With GGA-PBE, we obtain for CoFeO<sub>2</sub> [P4/mmm, tetragonal] (remark: not the ground state) a magnetic moment of 1.75 μB/atom.

Calculations on CdCuMgO<sub>3</sub> [P3m1, trigonal] with MACE-MPA-0 (machine-learned potential) yield a lowest optical phonon at the zone centre (negative if imaginary) of 28.22 cm⁻¹.

Calculations on AlGaSb<sub>6</sub>Tl<sub>4</sub> [Pm, monoclinic] with r²SCAN yield a mean distance from the Tl site to its 4 nearest neighbours of 2.875 Å.

Calculations on HfZrI8 [P2] with PET-MAD-S 1.6+D3(BJ) (machine-learned potential) (remark: without LO-TO splitting) yield a highest zone-center phonon of 222 cm-1.

Calculations on HfSe<sub>2</sub>Te<sub>2</sub>Zr [P-3m1, trigonal] (+3% biaxial (0001) strain at constant perpendicular cell length) with r2SCAN+D3(BJ) yield a calculated band gap of 0.00 eV.

Calculations on θ-Al2O3 [C2/m] (+2% biaxial strain in the (001) plane) with GGA-PBEsol yield a longest distance from O to its first shell of neighbours of 2.030 Å and a strain normal to the (001) plane of -0.993 %.

With r²SCAN, we obtain for bismuth antimonate (BiSbO<sub>4</sub>) [Cmmm, orthorhombic] a volume of 14.3 Å³/atom. Experimentally, BiSbO4 (C2/c) has a volume of 12.86 Å³/atom (293 K, diffraction).

With GGA-PBE, we obtain for HgO<sub>3</sub>Pb [R32, rhombohedral] ((0001) biaxial strain, ε = +1%) an energy relative to the unstrained cell of 1.708 meV/atom and a mean in-plane stress, positive in tension of 1.961 GPa.

With GGA-PBEsol, we obtain for BrClK<sub>2</sub> [P4/mmm, tetragonal] a volume of 33.0 Å³/atom.

With PET-OMat-S+D3(BJ) (machine-learned potential), we obtain for CdZnS2 [P-4m2] an energy relative to the R3m structure of -15.64 meV/atom.

Calculations on Hf2Nb2N3 [R3m] with GGA-PBEsol yield a density of states within about 0.2 eV of the Fermi level of 0.544 states/eV per atom.

With r²SCAN, we obtain for FeCoPdNi [Pmmm] a density of states within about 0.2 eV of the Fermi level of 0.446 states/eV per atom, a mean Fermi velocity of 4.841 10⁵ m/s, a spin polarisation near the Fermi level of -36.71 % and a largest spin moment on one atom of 3.109 μB.

Calculations on Ga<sub>7</sub>InSe<sub>8</sub> [P3m1, trigonal] with r2SCAN+D3(BJ) yield a lattice constant a of 3.785 Å, a lattice constant c of 32.36 Å, a density of 5.107 g/cm³, a mean distance to the nearest neighbour of 2.469 Å, a shortest distance from In to its first shell of neighbours of 2.593 Å and a longest distance from In to its first shell of neighbours of 2.607 Å.

Calculations on Co<sub>5</sub>NiTa<sub>2</sub>Ti<sub>2</sub> [P4mm, tetragonal] with PET-OMat-S (machine-learned potential) yield a volume of 13.3 Å³/atom.

With r²SCAN, we obtain for a two-dimensional (2D) nanosheet of S<sub>6</sub>TaTiZr a work function of 5.45 eV.

Calculations on L12 ZnPt3 [Pm-3m] with GGA-PBEsol yield a density of states within about 0.4 eV of the Fermi level of 0.766 states/eV per atom.

Calculations on C<sub>7</sub>Ta<sub>4</sub>Ti<sub>3</sub> [Cm, monoclinic] with GGA-PBEsol yield a formation energy of -0.82 eV/atom.

Calculations on LiBaF3 [Pm-3m] with GGA-PBEsol yield a lattice constant a of 3.970 Å, a density of 5.342 g/cm³ and a mean distance to the nearest neighbour of 2.149 Å. Experimentally, it has a = 3.993 Å (298 K, powder neutron diffraction) and a density of 5.237 g/cm³ (cubic, 293 K, X-ray density).

With GGA-PBEsol, we obtain for Pd12Sn3Sb [Pmm2] (on the lattice of Cu12Sn3Sb) a density of states within about 0.4 eV of the Fermi level of 0.362 states/eV per atom.

With GGA-PBEsol, we obtain for MgSiO3 [C2/m] (+3% biaxial strain in the (100) plane, other dimensions held) a calculated band gap of 4.20 eV. In the lab, unstrained MgSiO3 (enstatite, Pbca) shows a band gap of 8.8 eV (300 K, normal-incidence specular reflectance).

Calculations on BrK<sub>2</sub>Na<sub>2</sub>P [P4mm, tetragonal] with GGA-PBE (remark: without LO-TO splitting) yield a highest zone-center phonon of 239 cm-1.

Calculations on Nb2GeC [P3m1] with SevenNet-l3i5 (machine-learned potential) yield an elastic constant C44 of 12.60 GPa, a Poisson's ratio (Hill average) of 0.399, a longitudinal speed of sound in a polycrystal of 4.748 km/s, a transverse speed of sound in a polycrystal of 1.946 km/s and an elastic Debye temperature of 254.3 K.

With r²SCAN, we obtain for Hf<sub>3</sub>N<sub>2</sub>O<sub>3</sub> [Cmcm, orthorhombic] (uniaxial strain ∥ [100]: -2.25%, transverse dimensions constant) a calculated smallest direct gap of 3.943 eV.

Calculations on Al<sub>2</sub>As<sub>2</sub>GaInSb<sub>2</sub> [Pm, monoclinic] ((001) biaxial strain, ε = -2.4%) with r²SCAN yield a lattice constant a of 7.200 Å, a lattice constant b of 4.156 Å, a lattice constant c of 7.471 Å, a density of 4.952 g/cm³, a mean distance to the nearest neighbour of 2.534 Å and a shortest distance from Al to its first shell of neighbours of 2.495 Å.

Calculations on 2H-WS2 [P63/mmc] with optB86b-vdW yield a volume of 18.0 Å³/atom. As measured, it has a volume of 17.68 Å³/atom (diffraction).

Calculations on ordered CdS₀.₂₅Se₀.₂₅Te₀.₅ [P3m1, #156] with MACE-MPA-0 (machine-learned potential) yield a shear modulus (Hill average) of 12.61 GPa, a Young's modulus (Hill average) of 34.00 GPa, an elastic constant C11 of 54.76 GPa, an elastic constant C12 of 30.59 GPa, an elastic constant C13 of 24.95 GPa and an elastic constant C33 of 64.57 GPa.

With GGA-PBEsol, we obtain for AgLiPtSn [F-43m, cubic] (remark: without LO-TO splitting) a highest zone-center phonon of 329 cm-1.

With GGA-PBE, we obtain for GePdSiV [Pm, monoclinic] a density of states within about 0.2 eV of the Fermi level of 0.556 states/eV per atom.

Calculations on Ga<sub>2</sub>In<sub>6</sub>STe<sub>7</sub> [Amm2, orthorhombic] (-2% strain applied along the [100] axis) with GGA-PBEsol yield a calculated band gap of 0.00 eV.

Calculations on C<sub>3</sub>Ge<sub>3</sub>HfSi<sub>5</sub> [Pm, monoclinic] with GGA-PBEsol yield a density of states within about 0.4 eV of the Fermi level of 0.304 states/eV per atom.

With rSCAN, we obtain for hercynite (iron aluminate) (remark: doubtful: the average over energy may be far from the value at the Fermi level itself, and can even change the other way) a density of states within about 0.4 eV of the Fermi level of 0.395 states/eV per atom.

With GGA-PBE, we obtain for NbO<sub>6</sub>Pb<sub>2</sub>Zr [P4/mmm, tetragonal] ((001) biaxial strain, ε = -1.5%) a lattice constant a of 4.074 Å, a lattice constant c of 8.368 Å, a density of 8.305 g/cm³, a mean distance to the nearest neighbour of 2.206 Å, a shortest distance from O to its first shell of neighbours of 2.037 Å and a longest distance from O to its first shell of neighbours of 2.145 Å.